DFT results

compound  symmetry  system  theory  remark  calculated E_gap [eV]  measured
rhombohedral Pb6ZnSTe6  No. 160  -  HSE  -  0.69  -
rhombohedral Au2AlInO4  No. 166  on the lattice of Au2AlGaO4  N12  doubtful: the gap is so narrow that the bands may be crossed or inverted  0.09  -
trigonal Hf3SnSe7Te  No. 156  +2.4% biaxial strain in the (0001) plane, other dimensions held  SG4  -  0.00  -
orthorhombic In5GaP4Sb2  No. 25  +1.6% biaxial strain in the (010) plane, other dimensions held  BEEF-vdW  -  0.00  -
orthorhombic LaFeCo  No. 74  -  GAM  -  0.00  -
orthorhombic Al4ZrGeO10  No. 38  -  DSH  -  7.42  -
trigonal MgHg3Se3Te  No. 156  +3% biaxial strain in the (11-20) plane  MS0  -  0.00  -
monoclinic Sn2S2SeTe  No. 11  -  AM05  -  0.00  -
rhombohedral Zn2CrAl3O8  No. 166  -  HSE  -  5.17  -
triclinic Co8P8Te5Se3  No. 1  -  r²SCAN  doubtful: the cell isn't fully relaxed  0.53  -
monoclinic In3AlN2Sb2  No. 8  -  optB88-vdW  -  0.00  -
tetragonal NaAlSiTe4  No. 82  -  vdW-DF-C09  -  1.52  -
BiSbSe2Te  P3m1  on the lattice of InSbSe2Te  GW (G0W0@r2SCAN)  -  0.70  unstrained BiSbSe2Te (alloy, R-3m): band gap = 0.16 eV (300 K, onset of infrared transmittance)
orthorhombic Ti3Sn  -  -  HISS  -  0.00  -
A15 V3Co  -  -1% biaxial strain in the (110) plane  HISS  -  0.00  -
rhombohedral Au2NbSe  No. 166  -  HISS  -  0.00  -
orthorhombic MgGa2Te4  No. 40  -  BLYP+D3(BJ)  -  0.26  -
orthorhombic Cu2CdHfSe4  No. 39  -  HSE  -  0.95  -
orthorhombic In3Al2P3Sb2  No. 44  +1% uniaxial strain along [100], other dimensions held  GW (G0W0@HSE06)  -  1.25  -
monoclinic K6H4ClF  No. 12  -  r²SCAN  -  4.01  -
hexagonal Zr12AlSi5C6  No. 189  -  r²SCAN  -  0.00  -
orthorhombic LaSeCl  No. 59  -  DD-r2SCANH  -  3.73  -
La6HfNbBi10  P-31m  -  r²SCAN  -  0.00  -
orthorhombic La4PdAg3  No. 25  -1.5% biaxial strain in the (001) plane  HISS+SOC  -  0.00  -